{"formula": "trigonal Hf2Ti3MoN6", "sg": "#164", "xc": "r2SCAN+rVV10", "calculated band-gap energy [eV]": 0.00}
{"formula": "tetragonal SrMg2PtGe", "sg": "#107", "xc": "SG4", "formation energy [eV/atom]": -0.59}
{"formula": "tetragonal rutile SnO2", "case": "+3.6% shear strain between [001] and [110]", "measured": "unstrained SnO2 (rutile, P42/mnm): band gap = 3.7 eV (0 K)", "xc": "hybrid DFT (HSE06)", "calculated direct gap E_g,dir [eV]": 2.913, "strain energy [meV/atom]": 4.932, "shear stress τ [GPa]": 3.654}
{"formula": "orthorhombic TiAuZnAl", "sg": "#47", "case": "on the lattice of TiAuZnGa", "xc": "r2SCAN+SOC", "calculated band-gap energy [eV]": 0.00}
{"formula": "tetragonal VNbCN", "sg": "#129", "xc": "BEEF-vdW", "formation energy [eV/atom]": -0.69}
{"formula": "monoclinic Ca2ZnO3", "sg": "#11", "xc": "DFT (r2SCAN)", "remark": "doubtful", "directional harmonic mean hole mass ⟨1/m_h*⟩⁻¹ [mₑ]": 1.096}
{"formula": "B19 VPt", "xc": "DFT (PBEsol)", "formation energy [eV/atom]": -0.58}
{"formula": "monoclinic MgVO2", "sg": "#12", "case": "-1% uniaxial strain along [100]", "xc": "MGGAC", "largest local spin magnetic moment μ_spin [μ_B]": 2.522}
{"formula": "Ru2CoAl3", "sg": "P4/mmm", "xc": "DFT (LDA)", "mean atomic volume [Å³/atom]": 12.4}
{"formula": "rhombohedral Hf2NiGa3", "sg": "#166", "xc": "DFT (PBEsol)", "density of states within about 0.2 eV of the Fermi energy [states/eV per atom]": 0.770, "polycrystalline shear modulus in the Voigt-Reuss-Hill approximation [GPa]": 83.33, "Hill-averaged Young's modulus [GPa]": 210.2, "C11 [GPa]": 250.8, "C12 [GPa]": 85.20, "C13 [GPa]": 91.70}
{"formula": "SrLiAs", "sg": "P-6m2", "xc": "DFT (PBEsol)", "electron effective mass [mₑ]": 0.79}
{"formula": "4H-ZnS", "measured": "band gap = 3.85 eV (4H)", "xc": "HSE12", "calculated band-gap energy [eV]": 3.82}
{"formula": "tetragonal ordered Hf0.5Ti0.5O2", "sg": "#109", "measured": "Hf0.5Ti0.5O2 (orthorhombic, Pbcn): optical gap = 3.42 eV (film, as deposited, indirect allowed transition, XPS Hf:Ti 0.48:0.52, optical absorption)", "xc": "TPSSh", "calculated band-gap energy [eV]": 3.38}
{"formula": "CrVO4-type AlPO4", "measured": "AlPO4 (P3121): volume = 12.89 Å³/atom (diffraction)", "xc": "DFT (LDA)", "mean atomic volume [Å³/atom]": 9.4}
{"formula": "monoclinic YAgSe2", "sg": "#10", "case": "on the lattice of YAgS2", "xc": "DD-RSH-CAM+SOC", "calculated band-gap energy [eV]": 2.02}
{"formula": "HfTe2", "sg": "R-3m", "xc": "DFT (LDA)", "density of states within about 0.2 eV of the Fermi energy [states/eV per atom]": 0.266, "mean carrier speed at the Fermi energy [10⁵ m/s]": 4.552}